DFT results

Task: estimate the r²SCAN result for AlNaSi in #129 (+2.25% biaxial strain in the (001) plane).
Answer: density of states N(E) averaged over approximately E_F ± 0.2 eV 0.124 states/eV per atom, ΔE vs. the undeformed cell 6.760 meV atom⁻¹ and average in-plane normal stress (+ tensile, − compressive) 2.278 GPa

Task: estimate the PET-OMat-S (machine-learned potential) result for ClNPt₂ in #115.
Answer: atomic volume 15.8 Å^3/atom

Q: What does GGA-PBE give for wurtzite InN in P63mc?
A: The elastic constant C44 is 46.34 GPa, the isotropic Poisson ratio (VRH) is 0.310, the hardness (Vickers, empirical estimate) is 7.919 GPa, the longitudinal acoustic velocity (polycrystalline average) is 5.384 km/s, the transverse acoustic velocity v_T in polycrystalline form is 2.827 km/s and the Debye temperature from elastic constants is 371.2 K.
Measurements on InN (P63mc) find a Knoop hardness of 1140 kgf/mm² (wurtzite) and a Debye temperature of 660 K (wurtzite, calorimetric, calorimetry). Measurements on InN (P63mc) find a C44 of 55 GPa (film, grazing-incidence inelastic x-ray scattering).

Q: What does MACE-MPA-0 (machine-learned potential) give for Mn2RuNbO6 in R3 (remark: not the ground state)?
A: The atomic volume is 11.7 Å^3/atom.

Q: What does PET-OMAD-S (machine-learned potential) give for Cu3TaSe3S in R3m (+1% biaxial strain in the (11-20) plane)?
A: The ΔE vs. the undeformed cell is 0.992 meV atom⁻¹ and the average in-plane normal stress (+ tensile, − compressive) is 0.724 GPa.

Q: What does PW91 give for ordered Cd₀.₂Hg₀.₈Se in #119?
A: The enthalpy of formation is -0.40 eV per atom.

Task: estimate the GGA-PBE result for MoP₄TaV₂ in #187 (-2% biaxial strain in the (0001) plane).
Answer: density of states N(E) averaged over approximately E_F ± 0.4 eV 0.390 states/eV per atom, ΔE vs. the undeformed cell 10.33 meV atom⁻¹ and average in-plane normal stress (+ tensile, − compressive) -5.870 GPa

Q: What does r²SCAN give for C15 CaIr2 in Fd-3m?
A: The min. optical phonon freq. at Γ (imag. as negative) is 59.77 cm-1.

Task: estimate the rigid-ion Morse (force field) result for Ti3SnO8 in Immm.
Answer: atomic volume 10.8 Å^3/atom

Q: What does PET-MAD-S 1.6 (machine-learned potential) give for ordered Al₀.₇₅Ga₀.₂₅N in #156?
A: The atomic volume is 10.7 Å^3/atom.

Task: estimate the GGA-PBEsol result for GeOV₂ in #65 (remark: without LO-TO splitting).
Answer: maximum zone-center phonon frequency (no LO-TO splitting) 602 cm-1

Q: What does LDA give for PdSi in #225?
A: The atomic volume is 15.3 Å^3/atom.
Experimentally, PdSi (Pnma) has a volume of 14.51 Å³/atom (diffraction).